vdW-DF2 predicts that trigonal VW₂NbS₈ [P3m1] (+2.25% biaxial strain in the (0001) plane) has a net magnetic moment μ of 0.07 μ_B/atom.
LDA gives rock-salt GeS [Fm-3m] (at 10 GPa) a theoretical energy gap of 0.00 eV. As measured, GeS (Pnma) at ambient pressure has a band gap of 1.65 eV.
optB86b-vdW gives orthorhombic PdS₂ (palladium disulfide) [Pbca] (remark: doubtful: it includes the strain energy of another functional's geometry) a formation enthalpy of -0.40 eV/atom. As measured, PdS2 (Pbca) has a formation enthalpy of -78.211 kJ/mol (298 K).
PBEsol+D3 gives trigonal Zn₂SeTe [P3m1] (+3% biaxial strain in the (0001) plane) (remark: without LO-TO splitting) a maximum zone-center phonon frequency (no LO-TO splitting) of 223 cm-1.
PBEsol gives rhombohedral InAlPAs [R3m] (remark: doubtful: it includes the strain energy of another functional's geometry) a formation enthalpy of -0.33 eV/atom.
rev-vdW-DF2 gives orthorhombic Mo₂Se₃Te [Imm2] a formation enthalpy of -0.56 eV/atom.
HSEsol predicts that a sheet of NaSbSeTe (-1.2% uniaxial strain along a shortest lattice vector) has a theoretical smallest valence-to-conduction band gap at the same k-point of 0.450 eV.
PBEsol gives Nb2TiWO8 [Cm] (at 3 GPa) a N(E) within ~0.4 eV of EF of 0.300 states/eV per atom.
PBEsol predicts that cubic TiGa₃ [Pm3̄m] (remark: without LO-TO splitting) has a maximum zone-center phonon frequency (no LO-TO splitting) of 250 cm-1.
r²SCAN predicts that orthorhombic Sr₄Ni₂O₇ [Cmce] has a maximum site-projected spin moment of 0.930 μ_B.
PBE0@PBE gives cubic HfO2 [Fm-3m] a theoretical smallest valence-to-conduction band gap at the same k-point of 6.414 eV. Measurements on HfO2 (phase not stated) find a smallest direct gap of 5.9 eV.
PBEsol gives rhombohedral GeZrO₄ [R3̄m] an elastic-constant Debye temperature TD of 495.5 K.
HSEsol predicts that Al3PAs2 [P3m1] has a theoretical energy gap of 1.98 eV.
PBE predicts that zinc-blende SiGe has a formation enthalpy of 0.03 eV/atom.
optB88-vdW gives hexagonal MoWS₄ [P6̄m2] (+2% biaxial strain in the (0001) plane, other dimensions held) a lowest q = 0 optical phonon frequency ν_opt (minus sign if imaginary) of 26.74 cm-1.
HSE06@PBE gives orthorhombic WMoO₆ [Pmm2] a theoretical smallest valence-to-conduction band gap at the same k-point of 2.218 eV.
PBE gives B2 ruthenium aluminide [Pm3̄m] a N(E) within ~0.2 eV of EF of 0.804 states/eV per atom, a mean magnitude of the group velocity on the Fermi surface of 5.513 10⁵ m/s, a G_Hill of 106.4 GPa, a Young's modulus E in the Hill approximation of 271.0 GPa, an elastic stiffness coefficient c11 of 313.4 GPa and an elastic stiffness coefficient c12 of 142.7 GPa. In the lab, RuAl (Pm-3m) shows a shear modulus of 106 GPa (polycrystal, experimental column of Table 8) and a Young's modulus of 267 GPa.
RPBE predicts that ScGaO3 [P63/mmc] (remark: doubtful: it includes the strain energy of another functional's geometry) has a formation enthalpy of -2.45 eV/atom.
PBEsol gives a sheet of As (+3% uniaxial strain in its plane, at right angles to a shortest lattice vector, other dimensions held) a hole effective mass mh* harmonically averaged over directions of 0.062 mₑ, a strain energy Es of 2.455 meV atom⁻¹ and a uniaxial stress (tension positive) of 0.633 N/m.
mBJ predicts that HfSnGe2O8 [Cmm2] has an average electron effective mass of 0.36 mₑ.
PBE gives tetragonal RhNiAl₂ [P4/mmm] (at 1.5 GPa) a N(E) within ~0.2 eV of EF of 0.432 states/eV per atom and a mean magnitude of the group velocity on the Fermi surface of 4.688 10⁵ m/s.
PBE gives trigonal GeSi₂C₃ [P3m1] a theoretical energy gap of 0.00 eV.
PBE gives cubic PtMnSi [F4̄3m] an average volume per atom of 16.3 A^3/atom.
r²SCAN gives monoclinic Fe₄Ni [C2/m] (+3% biaxial strain in the (100) plane) a net magnetic moment μ of 2.41 μ_B/atom. Experimentally, unstrained Fe0.8Ni0.2 (alloy) has a saturation moment per atom of 2.22 μB.
PBEsol predicts that L10 PtFe [P4/mmm] (-4.5% biaxial strain in the (110) plane) (remark: not the ground state) has an a of 2.713 angstrom, a c of 3.486 angstrom, a mass density of 16.32 g/cc, an average nearest-neighbour interatomic distance of 2.523 angstrom, a minimum first-shell distance around Fe of 2.523 angstrom and a maximum distance from Fe to its first-shell neighbors of 2.713 angstrom. In experiments on unstrained PtFe (P4/mmm), a = 2.722, c = 3.7 Å (diffraction). In experiments on unstrained PtFe (tetraferroplatinum, tetragonal, P4/mmm), the density is 15.16 g/cm³.
WC predicts that Mg5Hg3S4Se4 [R3m] (-1.5% biaxial strain in the (0001) plane) (remark: doubtful: the gap is so narrow that the bands may be crossed or inverted) has a theoretical smallest valence-to-conduction band gap at the same k-point of 0.060 eV.
PBEsol predicts that tetragonal Hf₂ZrSiO₈ [P4̄m2] has a mass density of 8.009 g/cc, an average nearest-neighbour interatomic distance of 1.978 angstrom, an a of 3.461 angstrom, a c of 10.46 angstrom and an average nearest-neighbor distance at the 4-coordinate Si site of 1.908 angstrom.
RPBE predicts that Zr2Ti2Ge3Si5 [C2] (remark: doubtful: it includes the strain energy of another functional's geometry) has a formation enthalpy of -0.45 eV/atom.
SCAN predicts that monoclinic TiMoTe₄ [P2₁/m] (+1.5% biaxial strain in the (001) plane) has a theoretical energy gap of 0.00 eV.
rev-vdW-DF2 gives trigonal Pb₃P₂As₄Cl₄ [P3m1] an average volume per atom of 26.7 A^3/atom.
PBE predicts that monoclinic BaC₂ (barium carbide) [C2/c] has a relative total energy (I4/mmm phase taken as zero) of -13.09 meV atom⁻¹.
LDA predicts that In2Ga2NAs3 [Pm] (-0.5% biaxial strain in the (100) plane) has a strain energy Es of 0.517 meV atom⁻¹ and a ⟨σ∥⟩ (tension positive) of -0.776 GPa.